DyMn₃P₃ in Pnma, orthorhombic was studied in GGA-PBE, where its formation energy equals -0.69 eV per atom.
Within PBE+U, HgMnFeO₄ in Pc, monoclinic is found to have a formation energy of -1.43 eV per atom.
Within GGA-PBEsol, NaCuH₂O₂ in C2, monoclinic is found to have a formation energy of -0.90 eV per atom.
MgNb2S6 in P42/mnm was studied in GGA-PBE, where its formation energy equals -0.86 eV per atom.
SrNbO₂Se in P4/mmm, tetragonal was studied in LDA, where its formation energy equals -2.38 eV per atom.
Within r2SCAN+D3(BJ), NdAuPb in P63mc (remark: doubtful: it includes the strain energy of another functional's geometry) is found to have a formation energy of -0.74 eV per atom.
Mg10Al3In in Cm was studied in GGA-PBEsol (remark: doubtful: it includes the strain energy of another functional's geometry), where its formation energy equals -0.01 eV per atom.
WReO₆ in Pmma, orthorhombic was studied in rev-vdW-DF2, where its formation energy equals -1.88 eV per atom.
VWCP in R3m, rhombohedral was studied in GGA-PBE, where its formation energy equals -0.33 eV per atom.
Within r²SCAN, Sn3Ge2Si in Cm is found to have a formation energy of 0.09 eV per atom.
LiInPb₂O₆ in Pmm2, orthorhombic was studied in GGA-PBE (remark: doubtful: it includes the strain energy of another functional's geometry), where its formation energy equals -0.95 eV per atom.
PtSi in P6₃mc, hexagonal was studied in GGA-PBE, where its formation energy equals -0.40 eV per atom. Experiment gives PtSi (Pnma) a formation enthalpy of -120 kJ/mol (298.15 K).
Within GGA-PBE, AgAuO in P4/mmm is found to have a formation energy of 0.21 eV per atom.
Within MACE-MPA-0+D3(BJ) (machine-learned potential), La₃ReO₈ in Cmcm, orthorhombic is found to have a formation energy of -3.08 eV per atom.
CdHgS2 in Ima2 was studied in MACE-MPA-0+D3(BJ) (machine-learned potential), where its formation energy equals -0.44 eV per atom.
Within LDA, ScNbP₂Br₂ in Pm, monoclinic (remark: doubtful: it includes the strain energy of another functional's geometry) is found to have a formation energy of -0.99 eV per atom.